Computed values

compound  symmetry  system  experiment  theory  volume [Å³/atom]
Y3Ni13Ru2  Cmmm  -  -  r2SCAN  13.8
orthorhombic Ba₃Ga₂N₄  #52  -  volume 18.23 Å³/atom (diffraction)  r2SCAN  18.2
tetragonal HgZnGe₂P₄  #82  -  -  r2SCAN+rVV10  20.9
monoclinic CuZn₁₀GaS₁₂  #8  -  -  r2SCANh  19.5
hollandite-type IrO₂  -  -  IrO2 (P42/mnm): volume 10.68 Å³/atom (diffraction)  r2SCAN  13.3
triclinic Sc₄Hf₃O₁₂  #2  -  -  r2SCAN  11.6
tetragonal TiCuH  #129  -  -  r2SCAN+rVV10  10.1
PbS  P4/mnc  -  PbS (Fm-3m): volume 25.86 Å³/atom (120 K, diffraction)  r2SCAN+rVV10  26.3
Ta32Se5S8  Imm2  -  -  r2SCAN+rVV10  17.8
orthorhombic Ni₂RhGe₃  #65  -  -  r2SCAN  14.8
tetragonal Ca₉Ru₂O₉  #139  -  -  r2SCAN  13.8
monoclinic CuGaSnSeS₃  #7  -  -  HSE06  23.5
monoclinic ScH₂Br  #11  -  -  r2SCAN  17.1
orthorhombic TlSrBr₂Cl  #63  -  -  r2SCAN+rVV10  33.1
triclinic Sn₃SbI₅Cl₄  #2  -  -  HSE06+D3  36.5
cubic KPO₃  #198  -  KPO3 (Pnma): volume 17.11 Å³/atom (diffraction)  BEEF-vdW  18.1
tetragonal Sr₆Mn₂Fe₂O₁₃  #123  -  -  r2SCAN+U  12.9
tetragonal ScFe₂Rh₄Hg₂H  #139  -  -  r2SCAN  14.6
rhombohedral Mn₃Sc₂Te₃O₁₈  #155  -  -  r2SCAN+rVV10  11.3
orthorhombic Fe₂CoB  #62  -  -  r2SCAN  9.7
orthorhombic Sc₄AlN₃  #63  -  -  r2SCAN  13.5
U3Zr4P8  R-3m  -  -  r2SCAN  21.3
monoclinic Tl₃BaSr₈Nb₁₂O₃₉N  #6  NM calculation  -  r2SCANh  14.4
Rb3Ac2AuS4  P21/m  -  -  r2SCAN  34.6
tetragonal Pt₄Sn  #83  -  -  PBEsol  15.9
orthorhombic Ra₂Ba₂O(O₂)₃  #65  -  -  r2SCAN+rVV10  18.6
monoclinic Pd₃Cu₂₁Ag₂Au₁₀  #12  -  -  r2SCAN  13.8
hexagonal Ho₆MgBi₂  #189  -  -  r2SCAN  29.1
triclinic TaNbS₆  #2  -  -  r2SCAN+rVV10  19.1
trigonal NaZr₇Al₆C₁₀Bi₂  #164  -  -  r2SCAN  14.2
BaMg3Al2Ge2O10F2  C2  -  -  HSE06  12.9
rhombohedral LaMg₂Ni₉  #166  -  -  r2SCAN  13.4